With r²SCAN+rVV10, we obtain for a (100)-oriented monoclinic CdC4HO4N3·2H2O surface in P21/c a surface energy γ of 0.29 J m-2.
Calculations on a (10-10)-oriented hexagonal Hf4InN3 surface in P63/mmc with DFT-LDA yield a work function Φ of 3.59 eV.
With r²SCAN+U, we obtain for tetragonal VTiLiO4 in P43 a modulus of elasticity in shear of 73 GPa and a tensile modulus of 185 GPa.
With evGW0, we obtain for monoclinic ZrO2 in P21/c a calculated E_gap of 5.80 eV. As measured, ZrO2 (P21/c) has a band gap of 5.5 eV.
With DFT (r2SCAN), we obtain for a (101)-oriented tetragonal AlLiO2 surface in I-42d a surface energy γ of 1.70 J m-2.
With DFT (r2SCAN), we obtain for rhombohedral Zn15Ag2Th2 in R-3m a theoretical density of 8.91 g/cc, an E_hull (compound itself excluded from the hull) of -4 meV atom⁻¹, an energy of cohesion of 2.34 eV per atom and an electronic density of states at the Fermi level N(E_F) of 0.27 per eV per atom.
Calculations on a (010)-oriented orthorhombic NbSi surface in Cmcm with RPBE yield a RPBE molecular adsorption energy of N2 of -0.63 eV.
With hybrid DFT (HSE06), we obtain for Cd4Te3Se in Pmm2 a calculated minimum vertical gap between the valence and conduction bands of 1.39 eV and a calculated band gap including spin-orbit coupling of 1.15 eV.
Calculations on InSb3Te6 in R-3m with r²SCAN+rVV10 yield a bulk modulus B of 32 GPa.
With DFT (PBEsol), we obtain for triclinic PtNi7Si8 in P-1 a modulus of elasticity in shear of 86 GPa and a tensile modulus of 225 GPa.
Calculations on a (100)-oriented murdochite-type MnNi6O8 surface with DFT (r2SCAN) yield an adsorption energy of atomic hydrogen on a surface anion of -0.63 eV.
With r²SCAN+rVV10, we obtain for the (20-1) surface of ThTi2O6 in C2/m a surface energy γ of 1.02 J m-2.
Calculations on hexagonal Cu4NiHo in P-6m2 with DFT (r2SCAN) (remark: 4f levels left out) yield a calculated E_gap of 0.00 eV.
With G0W0@r²SCAN, we obtain for tetragonal Ga2ZnSiAs4 in I-42m a calculated smallest vertical QP gap minus fundamental QP gap (G₀W₀ without e–h interaction) of 0.00 eV.
With r²SCAN+rVV10, we obtain for a (010)-oriented monoclinic AlGa2InO6 surface in Cm an ionization potential (semilocal DFT) of 7.72 eV and a χ (semilocal DFT) of 4.78 eV.
Calculations on Tl3AsSe4 in Pnma with r²SCAN+rVV10 yield an enthalpy of formation of -0.33 eV per atom.